Computed values

Sc3Ir2Sn (P4/mmm); DFT-PBEsol; length of lattice vector a: 3.112 Å; c lattice constant: 11.33 Å; D$_{calc}$: 9.659 g cm⁻³; mean nearest-neighbour distance: 2.809 Å; avg. distance from Ir to its 13 NNs: 2.918 Å
bismuth arsenate (Pbcn); DFT (LDA); cell volume per atom: 12.8 Å³/atom; vs experiment: BiAsO4 (P21/c): volume 13.35 Å³/atom (diffraction)
Ge$_{3}$SiO$_{8}$ (Pmmm); r2SCAN+rVV10; cell volume per atom: 8.9 Å³/atom
w-boron nitride; PET-OMAD-S (machine-learned potential); cell volume per atom: 5.9 Å³/atom; vs experiment: BN (F-43m): volume 5.91 Å³/atom (diffraction)
CdZnSeTe (P3m1), -4.5% biaxial strain in the (0001) plane, other dimensions held; DFT (LDA); energy relative to the unstrained structure: 45.31 meV per atom; direction-averaged in-plane stress σ$_{ip}$ (positive for tension): -6.387 GPa
Hf2ZrS2Se4 (C2/m), -3% biaxial strain in the (001) plane, other dimensions held; TASK; computed minimum direct energy gap: 1.214 eV
PbGe$_{7}$ (I$\bar{4}$2m); HSEsol; computed electronic band gap: 0.00 eV
Al3NPAs (Imm2); DFT (r2SCAN); effective mass of electrons: 0.22 m_e
Ba2SrLa4O9 (R3); DFT-PBEsol; static dielectric constant κ: 35.2
La$_{3}$As$_{2}$Bi (P$\bar{3}$m1); vdW-DF3-opt2; cell volume per atom: 31.2 Å³/atom
Ti$_{4}$AgZn (P4/mmm); hybrid DFT (HSE06); cell volume per atom: 16.6 Å³/atom
In$_{3}$AlAs$_{2}$Sb$_{2}$ (Pmm2), +2% uniaxial strain along [010]; GAM (remark: without LO-TO splitting); highest phonon wavenumber at q = 0 (without LO–TO splitting): 294 cm-1